vdW-DF2 predicts that ordered Mg0.5Cd0.5Se (I41/amd) has a formation energy of -0.87 eV/atom.

r2SCAN+D3(BJ) gives ZrSeS (Cm) a mean interatomic distance between sulfur and its 3 nearest neighbouring atoms of 2.570 Å and a mean interatomic distance between selenium and its 3 nearest neighbouring atoms of 2.683 Å.

r2SCAN+D3(BJ) gives gamma-indium monoselenide (uniaxial [1-100] strain of -2%) a lowest zone-center optical phonon frequency (negative if imaginary) of 39.92 cm⁻¹.

HSE06 hybrid DFT predicts that CsNa2As (R-3m) has a theoretical Eg of 0.64 eV.

DFT (PBEsol) gives AlIrRhTa (Pmmm) a volume of 14.8 Å^3/atom.

r2SCAN meta-GGA gives B19 AuTi a lowest zone-center optical phonon frequency (negative if imaginary) of 72.91 cm⁻¹.

r2SCAN meta-GGA predicts that PtAu2 (Immm) (with the lattice vectors of Rh2Pt) has a D(E) averaged from about 0.2 eV below to about 0.2 eV above EF of 0.317 states/eV per atom, a ⟨vF⟩ of 9.758 10⁵ m/s, a directionally averaged bare plasma frequency of 7.891 eV and a direction-averaged ρλ of 8.509 10⁻¹⁶ Ω m².

AM05 predicts that Cs2BiOF5 (I4mm) (remark: doubtful) has a directionally averaged hole effective mass (harmonic mean) of 3.431 m0.

HSE06 hybrid DFT gives Al2Cs2P2S (C2/m) ((001) biaxial strain, ε∥ = +2%, ε⊥ = 0) a theoretical smallest valence-to-conduction band gap at the same k-point of 2.792 eV, a strain energy per atom of 5.971 meV atom⁻¹ and an average in-plane stress (tensile positive) of 1.625 GPa.

r2SCAN meta-GGA gives Sr2CaZn3 (P4/mmm) a theoretical Eg of 0.00 eV.

r2SCAN meta-GGA gives SnTiBa2O6 (Fm-3m) a lattice constant a of 8.132 Å, a density ρ of 6.635 g/cm^3, a ⟨dNN⟩ of 2.173 Å, a shortest Ti–X distance (X in the first shell) of 1.985 Å and a maximum first-shell Ti–neighbour separation r_max of 1.985 Å.

HSE06 hybrid DFT gives GaInZn (P4/nmm) (remark: without LO-TO splitting) a top zone-centre optical mode of 157 cm⁻¹.

DFT (PBEsol) gives Ag2CuZr (I-4m2) a Poisson's ratio from the Hill-averaged bulk and shear moduli of 0.404.

r2SCAN meta-GGA predicts that Rb2CuAuO4 (Amm2) has a lowest zone-center optical phonon frequency (negative if imaginary) of 63.20 cm⁻¹.

PET-MAD-S 1.6 (machine-learned potential) gives GaCuMgSe3 (Cm) a formation energy of -0.85 eV/atom.

HSE06 hybrid DFT predicts that PdRhMg4 (P4/mmm) has a lowest zone-center optical phonon frequency (negative if imaginary) of 62.71 cm⁻¹.

revPBE0 predicts that KHgSb (P63/mmc) (remark: doubtful) has a theoretical Eg of 0.23 eV. Experiment gives it a band gap of 0.2 eV (roughly, an indirect gap, at 10 K, by angle-resolved photoemission, on a single crystal).

PET-OMAD-S (machine-learned potential) gives Pb5SrSe6 (C2/m) (under 1.5 GPa) (remark: without LO-TO splitting) a top zone-centre optical mode of 149 cm⁻¹.

DFT-LDA predicts that ordered Rb0.5K2.5P (P3m1) (+1.5% biaxial strain parallel to (0001)) has a strain energy per atom of 1.872 meV atom⁻¹ and an average in-plane stress (tensile positive) of 0.627 GPa.

r2SCAN+D3(BJ) predicts that BiIn4Sb3S4 (P1) has a directionally averaged hole effective mass (harmonic mean) of 0.566 m0, a frequency of the highest optical mode at Γ in the computed cell of 290.4 cm⁻¹ and an enthalpy of mixing ΔH_mix from the C2/m end members InSbS and InBiS of -0.588 meV atom⁻¹.

HSE06 hybrid DFT gives Fr2GeCl4 (I4/mmm) a theoretical smallest valence-to-conduction band gap at the same k-point of 2.281 eV.

DD-PBE0+SOC gives La3O4Cl (P4/mmm) a theoretical Eg of 4.66 eV.

N12 gives Sn3Te4 (R-3m) a D(E) averaged from about 0.2 eV below to about 0.2 eV above EF of 0.582 states/eV per atom.

HISS gives Ti3PtTa2 (R-3m) a lowest zone-center optical phonon frequency (negative if imaginary) of 59.30 cm⁻¹.

r2SCAN meta-GGA predicts that Sr2K2NiO2Se2 (I4/mmm) (remark: doubtful) has a formation energy of -1.64 eV/atom.

MS-PBEl predicts that La2Sc2Si2N (I4/mmm) has a D(E) averaged from about 0.2 eV below to about 0.2 eV above EF of 0.791 states/eV per atom.

SCAN predicts that AlInBSb3 (Pmn21) has a theoretical Eg of 0.16 eV.

PBEsol+D3(BJ) gives ZnLiNaGeSe4 (Pc) a formation energy of -0.65 eV/atom.

SCAN+rVV10 gives BaCN2 (barium cyanamide) (R-3m) ((0001) biaxial strain, ε∥ = +1%, ε⊥ = 0) a strain energy per atom of 0.907 meV atom⁻¹ and an average in-plane stress (tensile positive) of 1.052 GPa.

r2SCAN meta-GGA predicts that ordered Zn0.5Cd0.5Se (Cm) has a density ρ of 5.428 g/cm^3, a ⟨dNN⟩ of 2.507 Å, a lattice constant a of 15.39 Å, a unit-cell parameter b of 4.151 Å, a cell length c of 7.249 Å and a conventional unit cell angle β of 117.5 °.

r2SCAN meta-GGA gives Bi2Co2VTi (P-4m2) (remark: doubtful; without LO-TO splitting) a top zone-centre optical mode of 249 cm⁻¹.

r2SCAN meta-GGA predicts that WNb4 (I4/m) (+1.5% biaxial strain parallel to (001)) (remark: without LO-TO splitting) has a top zone-centre optical mode of 218 cm⁻¹.